| Formula | Space group | Case | observed | Theory | Result |
|---|---|---|---|---|---|
| Ta2AgAl5 | P4/mmm | - | - | r²SCAN | lattice parameter a 3.891 angstrom; cell parameter along the c axis 8.584 angstrom |
| MoSiC2 | P3m1, No. 156 | antimony on the silicon site (site 3 of 3), substitution level 1/12 | - | PBEsol | lattice parameter a 3.110 angstrom; cell parameter along the c axis 16.62 angstrom; doped-site bond distance d_avg, averaged over the 4 nearest neighbours 2.091 angstrom; per-atom volume change ΔV/V_0 1.588 % |
| MnP-type ZrTe | Pnma, No. 62 | - | a = 7.391, b = 3.772, c = 6.943 Å (293 K, diffraction, on the paper's own axes) | PBE | lattice parameter a 7.433 angstrom; lattice parameter b 3.791 angstrom; cell parameter along the c axis 7.022 angstrom; crystallographic density D_x 7.345 g/cm^3; average nearest-neighbor distance 2.889 angstrom; shortest interatomic contact 2.889 angstrom |
| ordered CaSn0.5Ge0.5 | Amm2, No. 38 | - | - | r²SCAN | lattice parameter a 4.188 angstrom; lattice parameter b 4.716 angstrom; cell parameter along the c axis 11.18 angstrom |
| Ge5HfN8 | I-4, No. 82 | aluminum on the germanium site (site 2 of 2), substitution level 1/10 | - | PBEsol | lattice parameter a 6.962 angstrom; cell parameter along the c axis 6.913 angstrom; doped-site bond distance d_avg, averaged over the 4 nearest neighbours 1.912 angstrom; per-atom volume change ΔV/V_0 0.236 % |
| TaN | P-62m | - | a = 5.185, c = 2.908 Å (ε, hexagonal, powder, Debye-Scherrer X-ray diffraction), density = 14.1 g/cm³ (hexagonal, directly measured, not X-ray density) | PBEsol | lattice parameter a 5.185 angstrom; cell parameter along the c axis 2.897 angstrom; crystallographic density D_x 14.40 g/cm^3; average nearest-neighbor distance 2.078 angstrom; shortest interatomic contact 2.039 angstrom |
| β-BeO | - | - | a = 4.75, c = 2.74 Å (β), density = 2.69 g/cm³ (beta, tetragonal) | r²SCAN | lattice parameter a 4.612 angstrom; cell parameter along the c axis 2.686 angstrom; crystallographic density D_x 2.908 g/cm^3; average nearest-neighbor distance 1.614 angstrom; shortest interatomic contact 1.614 angstrom |
| MoSSe | P6_3mc, No. 186 | nitrogen on the sulfur site, substitution level 1/8 | - | PBE+D3(BJ) | lattice parameter a 3.201 angstrom; cell parameter along the c axis 12.31 angstrom; doped-site bond distance d_avg, averaged over the 3 nearest neighbours 1.998 angstrom; per-atom volume change ΔV/V_0 -1.284 % |
| HfSe2 | - | antimony on the hafnium site in a sheet, substitution level 1/12 | - | PBEsol | lattice parameter a 3.724 angstrom; thickness d from the bottommost to the topmost atom 3.182 angstrom; doped-site bond distance d_avg, averaged over the 6 nearest neighbours 2.791 angstrom; change in the in-plane area per atom 0.696 % |
| Nb4CN3 | Cmm2 | H substituting for C, 1 in 4 | - | LDA | lattice parameter a 5.702 angstrom; lattice parameter b 5.853 angstrom; cell parameter along the c axis 5.075 angstrom; doped-site bond distance d_avg, averaged over the 6 nearest neighbours 2.233 angstrom; per-atom volume change ΔV/V_0 -0.167 % |
| BiSb3Se2Te4 | - | nanosheet | - | PBEsol | lattice parameter a 4.184 angstrom; lattice parameter b 7.257 angstrom; average nearest-neighbor distance 2.969 angstrom; thickness d from the bottommost to the topmost atom 7.091 angstrom; average nearest-neighbor distance around Se (CN = 6) 3.007 angstrom |
| PbCdTe2 | R-3m, No. 166 | - | - | PBE | lattice parameter a 4.492 angstrom; cell parameter along the c axis 21.93 angstrom; crystallographic density D_x 7.472 g/cm^3; average nearest-neighbor distance 3.130 angstrom; shortest interatomic contact 3.085 angstrom |
| zinc-blende SiGe | F-43m | Sn substituting for Ge, 1 in 16 | - | PBE | lattice parameter a 5.640 angstrom; doped-site bond distance d_avg, averaged over the 4 nearest neighbours 2.570 angstrom; per-atom volume change ΔV/V_0 1.516 % |
| Hf2Ti2CN | Pm | V substituting for Hf (next to 2 C and 1 N), 25% V | - | PBE | lattice parameter a 5.118 angstrom; lattice parameter b 3.150 angstrom; cell parameter along the c axis 5.118 angstrom; doped-site bond distance d_avg, averaged over the 3 nearest neighbours 2.088 angstrom; per-atom volume change ΔV/V_0 -4.527 % |
| ZrTi2N3 | Immm, No. 71 | - | - | r²SCAN | lattice parameter a 3.088 angstrom; lattice parameter b 4.382 angstrom; cell parameter along the c axis 9.275 angstrom |
| Ni5Au7AgIn3 | Amm2, No. 38 | arsenic on the indium site (next to 10 Au and 2 Ni), substitution level 1/6 | - | PBEsol | lattice parameter a 8.978 angstrom; lattice parameter b 5.629 angstrom; cell parameter along the c axis 9.852 angstrom; doped-site bond distance d_avg, averaged over the 12 nearest neighbours 2.841 angstrom; per-atom volume change ΔV/V_0 -0.327 % |
| B11 ZrAg | P4/nmm, No. 129 | - | a = 3.47 Å (TiCu type (B11)) | PBEsol | lattice parameter a 3.444 angstrom; cell parameter along the c axis 6.513 angstrom; crystallographic density D_x 8.558 g/cm^3; average nearest-neighbor distance 2.875 angstrom; shortest interatomic contact 2.851 angstrom |
| FeCoB2 | P2_1/m, No. 11 | manganese on the iron site, 12.5% Mn substitution | - | PBEsol | lattice parameter a 3.925 angstrom; lattice parameter b 3.004 angstrom; cell parameter along the c axis 5.188 angstrom; doped-site bond distance d_avg, averaged over the 7 nearest neighbours 2.129 angstrom; per-atom volume change ΔV/V_0 0.295 % |
| cubic InN | - | lead on the indium site, substitution level 1/16 | - | PBEsol | lattice parameter a 5.010 angstrom; doped-site bond distance d_avg, averaged over the 4 nearest neighbours 2.217 angstrom; per-atom volume change ΔV/V_0 1.235 % |
| ordered Cd0.5Zn1.5SnO4 | Imm2, No. 44 | - | - | PBEsol | lattice parameter a 6.107 angstrom; lattice parameter b 6.334 angstrom; cell parameter along the c axis 8.881 angstrom |
| Sb2InP3 | P-6m2, No. 187 | - | - | PBE | lattice parameter a 4.646 angstrom; cell parameter along the c axis 8.665 angstrom; crystallographic density D_x 4.626 g/cm^3; average nearest-neighbor distance 2.682 angstrom; shortest interatomic contact 2.682 angstrom |
| HfPd2 | I4/mmm, No. 139 | yttrium on the hafnium site, doped with 20% yttrium and biaxially strained by +2.4% in the (001) plane | - | PBE | lattice parameter a 3.510 angstrom; cell parameter along the c axis 8.716 angstrom; doped-site bond distance d_avg, averaged over the 10 nearest neighbours 2.964 angstrom; per-atom volume change ΔV/V_0 1.639 % |
| ordered Al0.375Ga0.625As | P1, No. 1 | - | - | PBE | lattice parameter a 4.074 angstrom; lattice parameter b 7.049 angstrom; cell parameter along the c axis 14.09 angstrom |
| Ti5C2N3 | I4/mmm, No. 139 | - | - | PBEsol | lattice parameter a 2.998 angstrom; cell parameter along the c axis 21.20 angstrom |
| TaW2MoS8 | Pmm2, No. 25 | - | - | PBE+D3(BJ) | lattice parameter a 3.193 angstrom; lattice parameter b 11.99 angstrom; cell parameter along the c axis 5.537 angstrom |
| YCuTe2 | P3m1, No. 156 | - | - | PBEsol | lattice parameter a 4.289 angstrom; cell parameter along the c axis 6.773 angstrom; crystallographic density D_x 6.273 g/cm^3; average nearest-neighbor distance 2.673 angstrom; shortest interatomic contact 2.552 angstrom |
| zinc-blende AlN | - | oxygen on the nitrogen site, substitution level 1/27 | - | r²SCAN | lattice parameter a 4.368 angstrom; doped-site bond distance d_avg, averaged over the 4 nearest neighbours 1.959 angstrom; per-atom volume change ΔV/V_0 -0.099 % |
| NbWS4 | P-3m1, No. 164 | indium on the tungsten site, 16.7% In substitution | - | PBE+D3(BJ) | lattice parameter a 3.270 angstrom; cell parameter along the c axis 23.89 angstrom; doped-site bond distance d_avg, averaged over the 6 nearest neighbours 2.623 angstrom; per-atom volume change ΔV/V_0 2.414 % |
| MgSn3O4 | Pmm2, No. 25 | - | - | PBE+D3(BJ) | lattice parameter a 3.798 angstrom; lattice parameter b 7.704 angstrom; cell parameter along the c axis 4.696 angstrom; crystallographic density D_x 5.372 g/cm^3; average nearest-neighbor distance 2.110 angstrom; mean layer spacing 4.696 angstrom |
| ordered W0.5Mo0.5S1.5Te0.5 | P3m1, No. 156 | chlorine on the sulfur site (site 1 of 3), 16.7% Cl substitution | - | PBE+D3(BJ) | lattice parameter a 3.224 angstrom; cell parameter along the c axis 12.64 angstrom; doped-site bond distance d_avg, averaged over the 3 nearest neighbours 2.580 angstrom; per-atom volume change ΔV/V_0 0.916 % |
| Mg2SiO4 | P-3m1, No. 164 | nitrogen on the oxygen site (site 2 of 2), 12.5% N substitution | - | PBEsol | lattice parameter a 5.973 angstrom; cell parameter along the c axis 4.843 angstrom; mean distance between the dopant and the closest atom 1.738 angstrom; per-atom volume change ΔV/V_0 1.763 % |
| ordered AlSb0.25As0.75 | P-43m, No. 215 | - | - | r²SCAN | lattice parameter a 5.805 angstrom; crystallographic density D_x 3.858 g/cm^3; average nearest-neighbor distance 2.499 angstrom; average nearest-neighbor distance around Al (CN = 4) 2.515 angstrom |